Simulation summary

tetragonal Sr2MnO3Cl (P4/nmm, No. 129) | r2SCAN (remark: the magnetic order is undecided) | magnetic moment 0.6 μB/atom
monoclinic Cs2BeCl4 (P21/m, No. 11) | r2SCAN | enthalpy of formation -2.1 eV per atom
orthorhombic Rb3AuPb4 (Pmmn, No. 59), species: O2 | r2SCAN+rVV10 | energy liberated on incorporation of O2 5.63 eV per molecule | gravimetric O2 uptake in the first step 3.7 %
V (Im-3m), no spin | r2SCAN | G 29 GPa | E 84 GPa [experimental value: V (A2, Im-3m): shear modulus 46.7 GPa; V (Im-3m): Young's modulus 125 GPa]
rhombohedral Cu3SbS3 (R3c, No. 161) | the learned potential PET-MAD, at its own relaxed structure and not DFT's | MLIP-optimized volume 18.99 Å^3/atom | formation energy (MLIP relaxation, no DFT) -0.252 eV per atom | ML-predicted energy above hull at the ML-relaxed geometry 46 meV per atom
hexagonal SrPaTaO6 (P-6c2, No. 188) | r2SCAN | V/N 16 Å^3/atom
beta-Li2TiO3 (C2/c, No. 15) | HSE06 | computed band-gap energy 4.9 eV
rhombohedral Ca3UO6 (R-3, No. 148) | r2SCAN | V/N 15 Å^3/atom [experimental value: Ca3UO6 (P21): volume 14.16 Å³/atom (diffraction)]